First-principles data

An ultrathin sheet of MoTe<sub>2</sub> was studied in PBE0@PBE, where its calculated bandgap equals 2.2 eV.

monoclinic ScInAl<sub>2</sub>N<sub>4</sub> (space group P2/m) was studied in PBEsol, where its V/N equals 10 Å3/atom.

PdPtTe2 (space group C2/m) was studied in PET-OMAD-S (machine-learned potential), where its lowest zone-center optical phonon frequency (negative if imaginary) equals 48.95 1/cm.

The (001) facet of tetragonal InGaBi<sub>2</sub> (space group P-4m2) (9.6 Å film) was studied in PBEsol, where its E<sub>surf</sub> equals 0.3 J/m^2.

Zr substituting for Ti in Ti2CN (space group R-3m) (7.14% Zr) was studied in PBE, where its average DOS within approximately ±0.4 eV of the Fermi level equals 0.323 states/eV per atom.

The (10-10) facet of ZnO (14.2 Å film) was studied in PBE, where its E<sub>surf</sub> equals 0.8 J/m^2.

monoclinic WMo<sub>3</sub>Te<sub>2</sub>S<sub>6</sub> (space group Pm) was studied in r2SCAN, where its directional harmonic mean hole mass ⟨1/m<sub>h</sub>*⟩⁻¹ equals 0.955 m0.

A neutral Ge vacancy (site 2 of 5) in SnSi4Ge5 (space group Cm) (30-atom cell, from the pure elements) was studied in vdW-DF2 (remark: doubtful: it includes the strain energy of another functional's geometry), where its defect formation energy equals 0.9 eV.

GaAs was studied in PBE, where its cell parameter a equals 5.767 angstrom, its calculated density equals 5.010 g cm⁻³, its average nearest-neighbor distance equals 2.497 angstrom and its mean bond length at the Ga site for 4-fold coordination equals 2.497 angstrom. As measured, GaAs (F-43m) has a = 5.653 Å (cubic zinc blende, XRD peak at bulk reference position) and a density of 5.32 g/cm³ (semi-insulating).

Within r2SCAN+D3(BJ), trigonal Pt<sub>4</sub>S<sub>2</sub>Se<sub>3</sub>Te<sub>3</sub> (space group P3m1) is found to have an average DOS within approximately ±0.4 eV of the Fermi level of 0.278 states/eV per atom.

orthorhombic NbV<sub>2</sub>As (space group Ama2) was studied in r2SCAN, where its average DOS within approximately ±0.4 eV of the Fermi level equals 0.611 states/eV per atom and its ΔH<sub>mix</sub> relative to V<sub>3</sub>As (Pm-3n) and Nb<sub>3</sub>As (Pm-3n) equals 64.33 meV atom⁻¹.

The (0001) surface of C40 NbSi2 (space group P6222) (8.8 Å film) was studied in PBE, where its average nearest-neighbor distance equals 2.580 angstrom, its film thickness measured between the outermost atomic centers equals 6.647 angstrom and its minimum interatomic distance equals 2.556 angstrom.

hexagonal NaAuTe (space group P6<sub>3</sub>/mmc) was studied in HSEsol, where its calculated bandgap equals 0.0 eV.

The (11-20) surface of CuPt-ordered InGaSb2 (space group R3m) (9.1 Å film) was studied in PBE+D3(BJ), where its calculated bandgap equals 0.7 eV. Experiment gives bulk Ga0.5In0.5Sb (alloy, F-43m) a band gap of 0.43 eV.

The (110) surface of ScAlN2 (space group P4/mmm) (4.3 Å film) was studied in PBE, where its average nearest-neighbor distance equals 2.053 angstrom, its film thickness measured between the outermost atomic centers equals 2.276 angstrom and its minimum interatomic distance equals 1.943 angstrom.

tetragonal ZrV<sub>2</sub>H<sub>4</sub> (space group I4<sub>1</sub>/a) was studied in PET-OMat-S (machine-learned potential), where its VRH shear modulus G equals 62.98 GPa, its E<sub>VRH</sub> equals 167.3 GPa, its stiffness matrix element C11 equals 241.5 GPa, its stiffness matrix element C12 equals 138.1 GPa, its stiffness matrix element C13 equals 114.5 GPa and its stiffness matrix element C33 equals 242.8 GPa.